Calculated properties

HSE06 predicts that LiHg2AlSe4 (I-4) has a me* of 0.17 m₀. LDA gives MoPtSe2Te2 (P-3m1) (remark: doubtful: it relaxed to a cell whose proportions differ from the given one's by over 8%) a V/N of 21 Å3/atom. SG4 predicts that Ta5Ga3 (I4/mcm) has a calculated VBM–CBM gap of 0.0 eV. rev-vdW-DF2 predicts that PtSi2O4 (P21/c) (-3% [100] uniaxial strain) (remark: doubtful) has a directional harmonic mean hole mass ⟨1/mh*⟩⁻¹ of 0.983 m₀. SCAN gives PdNi3B2 (Fmm2) (+2% [100] uniaxial strain) a density of electronic states g(E) within roughly 0.2 eV on either side of the Fermi level of 0.525 states/eV per atom. rev-vdW-DF2 predicts that W4Se3Te5 (Cm) has a V/N of 24 Å3/atom. rev-vdW-DF2 predicts that As8SeS5 (C2/m) (remark: doubtful: it relaxed to a cell whose proportions differ from the given one's by over 8%) has a calculated VBM–CBM gap of 0.0 eV. r2SCAN predicts that Ni2Mo3O8 (P63mc) (-1% [0001] uniaxial strain) (remark: doubtful: a label or description may not fit the structure that was computed) has a lattice constant a of 5.768 Å, a lattice parameter c of 10.02 Å, a crystallographic density Dx of 6.135 g/cm³, an average nearest-neighbor distance of 1.953 Å, a distance from molybdenum to the closest atom in its first coordination shell of 1.998 Å and a longest Mo bond length in the first coordination shell of 2.070 Å. In experiments on unstrained Ni2Mo3O8 (P63mc), a = 5.757, c = 9.88 Å (300 K, powder diffraction). r2SCAN predicts that TiCoGe (Pnma) has a lattice constant a of 6.204 Å, a b lattice parameter of 3.779 Å, a lattice parameter c of 6.953 Å, a crystallographic density Dx of 7.312 g/cm³ and an average nearest-neighbor distance of 2.437 Å. PBEsol predicts that CaSn2Bi2 (R-3m) (-3% (10-10) biaxial strain) has a V/N of 30 Å3/atom. WC predicts that CrMnIrNi (Pmmm) (remark: not the ground state; doubtful) has a density of electronic states g(E) within roughly 0.2 eV on either side of the Fermi level of 1.063 states/eV per atom and a mean magnitude of the group velocity on the Fermi surface of 2.968 10⁵ m/s. LDA gives SrZn3Ga (I4mm) (+0.75% (110) biaxial strain) a density of electronic states g(E) within roughly 0.2 eV on either side of the Fermi level of 0.460 states/eV per atom.